DFT results

Lu₂Si₂O₇ (C2/m), (100) in-plane biaxial strain of +3%, no out-of-plane cell relaxation
functional: DD-RSH-CAM+SOC
calculated band gap: 8.5 eV
measured: unstrained Lu2Si2O7 (C2/m): optical gap 7.15 eV (10 K, exciton peak in synchrotron VUV luminescence excitation)

Pb₂Si (P3m1)
functional: SCAN
calculated band gap: 0.0 eV